First-principles data

DFT-r2SCAN gives tetragonal Zn5STe4 (No. 119) a calculated band gap E_g of 1.63 eV.
DFT-HSE06 gives CaWO4 (I41/a) a calculated band gap E_g of 5.71 eV.
DFT-HSE06 gives Na2Ga2OSe3 (C2) (+1% uniaxial strain along [010], other dimensions held) a calculated band gap E_g of 2.71 eV.
B3PW91 gives trigonal Al2GaN3 (No. 164) (at 8 GPa) a calculated band gap E_g of 4.88 eV. In experiments on Al2GaN3 (alloy, P63mc), the band gap is 4.87 eV (film, optical transmittance and reflectance).
DD-RSH-CAM predicts that tetragonal Al3InAs4 (No. 121) (on the lattice of InAl3P4) has a calculated band gap E_g of 2.05 eV.
TPSSh gives wurtzite AlN (P63mc) a calculated band gap E_g of 5.07 eV. In the lab, AlN (P63mc) shows a band gap of 6.28 eV.
DFT-HSE06 gives monoclinic MgNaRbO2 (No. 15) (at 20 GPa) a calculated band gap E_g of 5.68 eV.
r2SCAN+D4 predicts that CdSe (R3m) has a calculated band gap E_g of 1.07 eV. In the lab, CdSe (P63mc) shows a band gap of 1.74 eV (300 K).